Simulation summary

Task: estimate the optB88-vdW result for a (11-20) surface slab of Y<sub>2</sub>ScAlO<sub>6</sub> (about 8 Å thick).
Answer: theoretical energy gap 3.65 eV

When bulk SiC (4H, P63mc) is measured, the band gap is 3.26 eV (below 5 K).
Q: What does HSE06 give for the (10-10) surface of 4H-SiC in P63mc (8.0 Å film, hydrogen-capped)?
A: The theoretical energy gap is 3.78 eV.

Task: estimate the PBE+D3(BJ) result for LiBSe<sub>2</sub>(11-20) in #156 (8.8 Å film).
Answer: theoretical energy gap 1.27 eV

Q: What does LDA give for a 2D sheet of SnNb<sub>2</sub>S<sub>6</sub> in #12 (1 layer)?
A: The theoretical energy gap is 0.00 eV.

As measured, bulk NbS2 (P63/mmc) has a band gap of 0 eV (a metal, no gap).
Task: estimate the LDA result for a (100) slab of niobium disulfide (NbS<sub>2</sub>) in #136 (15.0 Å film).
Answer: theoretical energy gap 0.00 eV

Q: What does PBEsol give for TiNbGe<sub>2</sub>Si<sub>2</sub>(100) in #5 (4.3 Å film)?
A: The theoretical energy gap is 0.00 eV.

Q: What does PBE give for the (010) surface of YbZrSi2 in Amm2 (4.1 Å film) (remark: 4f levels left out)?
A: The theoretical energy gap is 0.00 eV.

Task: estimate the PBE0 result for ordered In<sub>0.6</sub>Al<sub>0.4</sub>As in #44.
Answer: theoretical energy gap 1.91 eV

Q: What does PBEsol give for ordered Ge<sub>0.5</sub>Si<sub>0.5</sub>O<sub>2</sub>(100) in #31 (5.6 Å film)?
A: The theoretical energy gap is 2.87 eV.

Q: What does PBE give for a (100) film of Fe3C (about 8 Å thick, with Ru for the outermost Fe)?
A: The theoretical energy gap is 0.00 eV.

Q: What does HSE06 give for CsK<sub>3</sub>Ag<sub>2</sub>Bi<sub>2</sub> in #6?
A: The theoretical energy gap is 1.11 eV.

Q: What does PBEsol give for ZrLi(100) in #129 (4.5 Å film)?
A: The theoretical energy gap is 0.00 eV.

Q: What does LDA give for ordered Ge<sub>0.25</sub>Si<sub>0.75</sub>(100) in #42 (5.8 Å film, hydrogen-capped)?
A: The theoretical energy gap is 1.67 eV.

Task: estimate the PBE result for a (111) surface slab of diiridium phosphide (Ir<sub>2</sub>P) (about 10 Å thick, with Ru for the outermost Ir).
Answer: theoretical energy gap 0.00 eV

Task: estimate the GLLB-SC result for MgCd<sub>2</sub>Zn<sub>3</sub>Se<sub>6</sub> in #157.
Answer: theoretical energy gap 2.31 eV

In the lab, RbYS2 (R-3m) shows a band gap of 4.04 eV (doped, band edge in photoluminescence excitation).
Q: What does HSE06@PBE give for RbYS<sub>2</sub>(11-20) in #166 (6.1 Å film)?
A: The theoretical energy gap is 3.01 eV.

As measured, Si0.5Ge0.5 (alloy, amorphous) has an optical gap of 1.45 eV (film, hydrogenated a-Si,Ge:H, about 50 at.% Ge, glow discharge, Tauc plot).
Q: What does r²SCAN give for ordered Si<sub>0.5</sub>Ge<sub>0.5</sub> in #166?
A: The theoretical energy gap is 0.66 eV.

Task: estimate the HSE06 result for TiGeO<sub>4</sub> in #65.
Answer: theoretical energy gap 2.90 eV

Q: What does HSE06 give for a 2D sheet of lead sulfide (PbS)?
A: The theoretical energy gap is 2.31 eV.

Task: estimate the PW91 result for TlInF<sub>6</sub> in #148.
Answer: theoretical energy gap 2.76 eV

Task: estimate the PBE result for Hf<sub>2</sub>ZrNbTi<sub>4</sub>Si<sub>8</sub> in #25.
Answer: theoretical energy gap 0.00 eV

Task: estimate the PBE0 result for In<sub>3</sub>Al<sub>2</sub>P<sub>2</sub>As<sub>3</sub> in #8.
Answer: theoretical energy gap 2.02 eV

Task: estimate the HSE06@PBE result for ordered Sn<sub>0.25</sub>Si<sub>0.75</sub>(100) in #10 (22.8 Å film, hydrogen-capped).
Answer: theoretical energy gap 0.87 eV

Task: estimate the HSE06@PBE result for SrH2 in Fm-3m.
Answer: theoretical energy gap 1.82 eV

When WSSe (P3m1) is measured, the optical gap is 1.89 eV (film, 1 layer, 4 K, reflectance contrast and photoluminescence).
Q: What does PBE+D3(BJ) give for WSSe in #6?
A: The theoretical energy gap is 0.80 eV.

Experimentally, SrSe (Fm-3m) has a band gap of 3.81 eV (NaCl structure, 2 K, indirect, X-Gamma).
Q: What does MS2 give for rock-salt strontium selenide?
A: The theoretical energy gap is 2.62 eV.

Task: estimate the PBE result for HfSnO<sub>4</sub> in #14.
Answer: theoretical energy gap 2.66 eV

Task: estimate the HSE03 result for Sc<sub>5</sub>InN<sub>6</sub>(100) in #12 (14.3 Å film).
Answer: theoretical energy gap 0.99 eV

In experiments on SiO2 (P42/mnm), the optical gap is 8.75 eV (single crystal, 290 K, optical absorption threshold).
Q: What does HSE06@PBE give for stishovite (silica) in #136?
A: The theoretical energy gap is 7.54 eV.

Task: estimate the r²SCAN+D3(BJ) result for yttrium chloride (YCl<sub>3</sub>) in #12.
Answer: theoretical energy gap 5.08 eV

Q: What does HSE06@PBE give for KInS<sub>2</sub>(110) in #122 (7.6 Å film)?
A: The theoretical energy gap is 3.17 eV.

Q: What does PBEsol give for TiNbRu<sub>4</sub>Al<sub>2</sub>(11-20) in #166 (8.6 Å film)?
A: The theoretical energy gap is 0.00 eV.